1. beryllium zinc telluride BeZnTe$_{2}$ in P$\bar{4}$m2, No. 115: PET-OMAD-S+D3(BJ) (machine-learned potential) lattice thermal conductivity at 300 K, averaged over x, y and z 23.44 W/mK, lattice thermal conductivity κ$_{⊥}$ (normal to c) at 300 K 25.02 W/mK, c-axis component of the lattice thermal conductivity tensor at 300 K 20.28 W/mK, average κ$_{L}$ at 300 K (isotopically pure) 25.18 W/mK
2. BaIrNiCu intermetallic in R3m, No. 160: mBEEF electronic density of states near the Fermi level (within about 0.2 eV) 0.599 states/eV per atom, mean Fermi velocity ⟨v$_{F}$⟩ 2.732 10⁵ m/s
3. titanium molybdenum silicide TiMo$_{3}$Si$_{2}$ in Fmm2, No. 42: PBEsol electronic density of states near the Fermi level (within about 0.4 eV) 0.811 states/eV per atom, G$_{VRH}$ 116.5 GPa, Hill-averaged Young's modulus 298.8 GPa, highest Γ-point phonon frequency of the simulation cell 473.8 cm-1, mixing energy relative to Ti$_{2}$Si and Mo$_{2}$Si in the I4/mcm structure -35.45 meV/atom, Poisson's ratio from the Hill-averaged bulk and shear moduli 0.282
4. molybdenum (Mo), [110] axis strained uniaxially by +0.5%: HSE06 electronic density of states near the Fermi level (within about 0.2 eV) 0.443 states/eV per atom, mean Fermi velocity ⟨v$_{F}$⟩ 9.687 10⁵ m/s
5. tungsten molybdenum carbide WMoC$_{2}$ in P$\bar{6}$, No. 174: MS-PBEl atomic volume 11.1 Å³/atom
6. Ta$_{3}$Ir$_{6}$CuAu$_{2}$ intermetallic in Immm, No. 71: HSE06 atomic volume 15.1 Å³/atom
7. rutile tungsten(IV) oxide in P4$_{2}$/mnm, No. 136: PET-OMAD-S (machine-learned potential) atomic volume 11.0 Å³/atom; vs lab value: WO2 (P21/c): volume 11.09 Å³/atom (diffraction)
8. L12 Ni$_{3}$Pd in Pm$\bar{3}$m, No. 221: HSE06 calculated energy band gap 0.00 eV
9. gold silver chloride AuAgCl$_{6}$ in P312, No. 149: MACE-MPA-0 (machine-learned potential) atomic volume 24.5 Å³/atom
10. Fr2CsRbPt2H4 in Amm2: PET-MAD-S 1.6 (machine-learned potential) atomic volume 27.4 Å³/atom
11. TiGa$_{2}$Al intermetallic in I$\bar{4}$m2, No. 119: HSE03+SOC electronic density of states near the Fermi level (within about 0.2 eV) 0.315 states/eV per atom, mean Fermi velocity ⟨v$_{F}$⟩ 6.501 10⁵ m/s
12. Ca3YSc2Pt6 in C2: SevenNet-l3i5 (machine-learned potential) formation energy from the elements -1.04 eV/atom
13. rhombohedral Ca2AuN in R3m, #160, cell parameters taken from Sr2AuN: PBEsol calculated energy band gap 0.49 eV
14. barium copper germanide BaCuGe$_{3}$ in I4mm, No. 107: HSE06 electronic density of states near the Fermi level (within about 0.2 eV) 0.169 states/eV per atom
15. Ag$_{4}$CuAu$_{3}$Bi$_{4}$ intermetallic in I$\bar{4}$2m, No. 121: PBEsol formation energy from the elements 0.04 eV/atom
16. Fr2CsK3I6 in C2/m: PBEsol transverse acoustic velocity v$_{T}$ in polycrystalline form 1.114 km/s, Debye characteristic temperature from elastic data 100.6 K